First-principles data

Crystal & Space group & System & Theory & Remark & Result & experiment \\
\hline
orthorhombic Ca$_{3}$Pt$_{3}$NiPd$_{2}$Ge$_{6}$ & F222 & - & HSE06 & - & near-Fermi-level density of states (DOS, window half-width ≈ 0.4 eV) 0.401 states/eV per atom & - \\
ferroelectric LiNbO3 & R3c & Sn substituting for Li, 1 in 8 & HSE06 & - & calculated largest gap near E$_{F}$ 2.293 eV; calculated occupied-unoccupied gap 0.000 eV & undoped LiNbO3 (R3c): optical gap 3.91 eV (UV absorption edge at an absorption coefficient of 20 cm-1) \\
monoclinic Sr$_{3}$Al$_{2}$As$_{4}$ & C2/c & point defect Ti$_{\mathrm{Al}}$, 1 in every 8 substituted & PBEsol & - & calculated occupied-unoccupied gap 0.044 eV & - \\
La3ScNi8 & Cm & neutral Ni vacancy (site 1 of 4), 36-atom cell, from the pure elements & N12 & doubtful: it includes the strain energy of another functional's geometry & defect formation energy 1.1 eV & - \\
cubic Ti$_{3}$SnC & Pm-3m & - & HSE06 & - & calculated bandgap 0.0 eV & - \\
trigonal InSiTe$_{3}$ & P-31m & point defect Rh$_{\mathrm{Si}}$, 1 in every 6 substituted & LDA & doubtful & net spin magnetization integrated over the cell 0.001 Bohr magnetons; max. atomic spin moment m$_{s}$ 0.000 Bohr magnetons & - \\
InB3P2As2 & Amm2 & neutral As vacancy, 72-atom cell, from the pure elements & GAM & doubtful: it includes the strain energy of another functional's geometry & defect formation energy -1.0 eV & - \\
rhombohedral V$_{5}$Co$_{8}$ & R-3m & (10-11)-oriented surface, 3.9 Å thick film & PBEsol+DMFT & - & largest lasting magnetic moment of any d shell in the paramagnetic regime 0.559 Bohr magnetons; largest instantaneous d-electron local moment 2.032 Bohr magnetons; effective mass enhancement 1.767 & - \\
Cr2As & P4/nmm & (100) surface, 5.2 Å film & PBEsol & doubtful & vacuum work function 4.2 eV & - \\
tetragonal Sc$_{5}$SiSe$_{4}$ & I4/m & - & PBEsol & - & enthalpy of formation -1.5 eV per atom & - \\
Zr3B4 & Immm & neutral Zr vacancy (12-fold site), 35-atom cell, B-rich & PET-OMAD-S (machine-learned potential) & - & defect formation energy 3.9 eV & - \\
half-Heusler ZrIrAs & F-43m & neutral point defect As$_{\mathrm{Zr}}$, 48-atom cell, chemical potentials of the pure elements & HSE06 & doubtful: it includes the strain energy of another functional's geometry & defect formation energy 3.1 eV & - \\
FeNb2Te3S3 & Cm & - & rVV10 & - & enthalpy of formation -0.6 eV per atom & - \\
Li2MgTiO4 & I-4m2 & - & HSE06 & - & calculated E$_{g}$^dir 3.598 eV & - \\
monoclinic Ti$_{5}$Nb$_{5}$Si$_{6}$ & Cm & neutral point defect V$_{\mathrm{Si}}$ (site 2 of 4), 48-atom cell, chemical potentials of the pure elements & MACE-MPA-0 (machine-learned potential) & - & defect formation energy 3.6 eV & - \\
W$_2$FeLiO$_8$ & C2/c & neutral W vacancy, supercell size: 48 atoms & PBEsol & not the ground state & net spin magnetization integrated over the cell 14 Bohr magnetons; max. atomic spin moment m$_{s}$ 2.883 Bohr magnetons & - \\
trigonal Cr$_{3}$NbTi$_{2}$N$_{6}$ & P3m1 & neutral point defect V$_{\mathrm{N}}$ (site 3 of 6), 48-atom cell, chemical potentials of the pure elements & SOGGA & doubtful: it includes the strain energy of another functional's geometry & defect formation energy 2.3 eV & - \\
cubic Ru$_{3}$Sn$_{7}$ & Im-3m & point defect Bi$_{\mathrm{Sn}}$ (7-fold site), 1 in every 28 substituted & r2SCAN-L & doubtful: it includes the strain energy of another functional's geometry & substitution energy 0.3 eV & - \\
rhombohedral ordered Sn$_{0.1875}$Si$_{0.8125}$ & R3m & neutral point defect V$_{\mathrm{Sn}}$ (site 2 of 3), supercell of 48 atoms, under silicon-rich conditions & PBEsol & doubtful & defect formation energy 2.5 eV & - \\
rhombohedral LiLa$_{2}$FeO$_{6}$ & R-3 & point defect Pd$_{\mathrm{Fe}}$, 1 in every 4 substituted & PBEsol & not the ground state & net spin magnetization integrated over the cell 10 Bohr magnetons; max. atomic spin moment m$_{s}$ 2.215 Bohr magnetons & - \\
tetragonal EuFCl & P4/nmm & (100)-oriented surface, 10.1 Å thick film & HSEsol & - & calculated bandgap 2.3 eV & - \\
hexagonal Ti$_{4}$SbN$_{2}$S & P-6m2 & (11-20)-oriented surface, 6.4 Å thick film & BLYP & - & near-Fermi-level density of states (DOS, window half-width ≈ 0.2 eV) 0.645 states/eV per atom & - \\
hexagonal TiS & P6$_{3}$/mmc & Ti-site vanadium, 1 in every 18 substituted & PBEsol & - & substitution energy 1.1 eV & - \\
monoclinic TaNb$_{3}$Ru$_{5}$Co & Cm & - & HSE06 & doubtful: it includes the strain energy of another functional's geometry & mixing energy relative to Nb$_{4}$Ru$_{5}$Co and Ta$_{4}$Ru$_{5}$Co in the C2/m structure -1.210 meV per atom & - \\